First-principles data

compound & space group & system & theory & remark & result & measured \\
\hline
ScPd5H2 & Cmmm & - & DFT-r2SCAN & - & V/N 12.2 Å³ per atom & - \\
RhGaGe & No. 216 & - & linear response in PBEsol & - & dimensionless e-ph coupling constant 2.88 & - \\
NaMgSb & P4/nmm & - & DFT-HSE06 & - & heat of formation -0.62 eV/atom & - \\
GeCN$_{2}$ & No. 166 & - & r2SCAN+D4 & - & V/N 13.2 Å³ per atom & - \\
La2Zn5Sn & Cmcm & - & r2SCAN+rVV10 & - & largest plasma energy ħω_p along any direction 3.43 eV; largest minus smallest principal plasma frequency 1.41 eV & - \\
PbS$_{2}$ & No. 140 & - & r2SCAN+rVV10 & - & static relative permittivity 59.4 & - \\
Ba$_{2}$CuP$_{2}$ & No. 12 & - & r2SCAN+rVV10 & - & heat of formation -0.81 eV/atom & - \\
LaAu & No. 63 & - & DFT-r2SCAN & - & phonon contribution to the resistivity at T = 300 K along the best-conducting axis 22.45 μΩ-cm & - \\
Ba5O4(O2) & Cm & - & DFT-PBEsol & without LO-TO splitting & maximum zone-center phonon frequency (no LO-TO splitting) 921 cm⁻¹ & - \\
Th$_{2}$Ni$_{2}$SnBi & No. 115 & - & anisotropic Eliashberg theory in PBEsol & - & superconducting transition temperature from anisotropic Eliashberg theory 0.3 K & - \\
ferruccite (NaBF$_{4}$) & No. 63 & - & r2SCAN+rVV10 & - & ρ$_{calc}$ 2.70 g/cc; energy above the convex hull of competing phases -201 meV atom⁻¹; crystal binding energy relative to isolated atoms 5.04 eV/atom & density = 2.47 g/cm³ (orthorhombic) \\
inverse perovskite LiSrH$_{3}$ & No. 221 & - & DFT-r2SCAN & - & pressure coefficient dν/dP of the highest optical mode at Γ 21.01 cm⁻¹ per GPa; −∂ln ω/∂ln V of the highest-frequency phonon at Γ 0.85; lowest Grüneisen coefficient of Brillouin-zone-centre vibrations with frequencies exceeding 50 cm⁻¹ 0.85; hydrostatic bulk modulus 44 GPa & - \\
GeBr2 & Pmn21 & - & optB86b-vdW & - & V/N 29.5 Å³ per atom & GeBr2 (P21/c): volume = 30.49 Å³/atom (diffraction) \\
Nb2CdC & R-3m & - & r2SCAN+rVV10 & - & magnetization M 0.00 Bohr magnetons per atom & - \\
Ni$_{2}$Pt$_{3}$ZnH$_{2}$ & No. 123 & - & DFT-PBE & - & ρ$_{calc}$ 14.61 g/cc; energy above the convex hull of competing phases 71 meV atom⁻¹; crystal binding energy relative to isolated atoms 4.09 eV/atom; electronic DOS g(E$_{F}$) 0.78 per eV per atom & - \\
Li$_{2}$PtGa & No. 216 & - & DFT-PBEsol & - & line resistivity at 8 nm linewidth and 300 K (square cross-section) 21.0 μΩ-cm & - \\
LiScS$_{2}$ & No. 141 & - & DFT-r2SCAN & - & clamped-ion dielectric permittivity ε(∞) 6.66; lowest optical phonon frequency at Γ 132 cm⁻¹; maximum phonon frequency ω$_{max}$ at Γ (with NAC) 431 cm⁻¹; lowest polar phonon frequency 133 cm⁻¹; static birefringence Δn(0) 0.51 & - \\
BaRhH & No. 123 & - & r2SCAN+rVV10 & - & magnetization M 0.00 Bohr magnetons per atom & - \\
tetragonal ZrO$_{2}$ & - & - & DFT-r2SCAN & - & G 70.6 GPa; Young modulus 188 GPa & Young's modulus = 205 GPa (298 K, partially stabilised with 3 mol% Y2O3); ZrO2 (baddeleyite, P21/c): shear modulus = 97 GPa \\
LiSr2Mg7P2 & P4/nmm & - & DFT-r2SCAN & - & magnetization M 0.00 Bohr magnetons per atom & - \\
Y$_{2}$BeMoO$_{7}$ & No. 8 & - & DFT-r2SCAN & - & ρ$_{calc}$ 4.36 g/cc; energy above the convex hull of competing phases 196 meV atom⁻¹; crystal binding energy relative to isolated atoms 6.39 eV/atom & - \\
Sr$_{3}$PbS$_{4}$ & No. 221 & - & DFT-HSE06 & - & heat of formation -1.90 eV/atom & - \\
ScZrN$_{2}$ & No. 123 & temperature: 300 & self-consistent phonons (a learned potential corrected by PBEsol, on DFT's structure as the potential relaxed it when warm) & - & static frequency of the softest superlattice mode at 300 K from SCPH using an interatomic potential corrected to PBEsol 122 cm⁻¹; static frequency of the softest cell-doubling phonon at 300 K (SCPH, PBEsol-corrected potential) 146 cm⁻¹; static frequency of the lowest zone-center optical phonon at 300 K (SCPH, PBEsol-corrected potential) 244 cm⁻¹; anharmonicity measure σ at 300 K (SCPH, PBEsol-corrected potential) 0.15; volume per atom at 300 K (SCPH, PBEsol-corrected ML potential) 11.55 Å³ per atom; phonon free energy F$_{ph}$ (300 K, SCPH, PBEsol-corrected machine-learning force field) 47.8 meV atom⁻¹ & - \\
K$_{4}$SrU$_{3}$O$_{12}$ & No. 229 & - & DFT-r2SCAN & - & clamped-ion dielectric permittivity ε(∞) 4.06 & - \\
K2TiNiAs2 & P-4m2 & - & DFT-HSE06 & - & computed minimum direct band gap 0.58 eV & - \\
Cs$_{2}$LiInBi$_{2}$ & No. 72 & - & r2SCAN+rVV10 & - & electron DOS mass 0.62 m0; m*$_{e}$ along the lightest axis 0.33 m0; electron effective mass in the heaviest direction 1.89 m0; energy of the next band above the CBM at the same k-point, relative to the CBM 0.13 eV; density of states effective mass of holes m$_{dh}$ 0.65 m0; hole effective mass in the lightest direction 0.30 m0 & - \\
SnWO$_{4}$ & No. 198 & - & r2SCAN+rVV10 & - & ρ$_{calc}$ 6.45 g/cc; energy above the convex hull of competing phases 54 meV atom⁻¹; crystal binding energy relative to isolated atoms 5.89 eV/atom & - \\
Pa$_{2}$CN & No. 123 & - & DFT-r2SCAN & - & ρ$_{calc}$ 12.81 g/cc; energy above the convex hull of competing phases 7 meV atom⁻¹; crystal binding energy relative to isolated atoms 7.49 eV/atom; electronic DOS g(E$_{F}$) 0.57 per eV per atom & - \\
Ba$_{4}$Hf$_{3}$TiO$_{12}$ & No. 229 & - & DFT-r2SCAN & - & heat of formation -3.58 eV/atom & - \\
elpasolite Cs$_{2}$AgSbCl$_{6}$ & - & - & r2SCAN+rVV10 & - & heat of formation -1.59 eV/atom & - \\
ScAcO3 & Imma & - & an independent-particle absorption spectrum (r2SCAN, shifted to HSE06's gap) & - & threshold energy hν for an absorption coefficient of 1 per micron 6.00 eV; independent-particle electronic dielectric constant 4.19; polarization-dependent absorption edge shift 0.09 eV; α(589 nm) 0.00 per μm; birefringence at 589 nm 0.031; computed optical absorption edge minus bandgap 0.28 eV & - \\
CaSnS$_{2}$ & No. 141 & - & vdW-DF-cx & - & heat of formation -1.37 eV/atom & - \\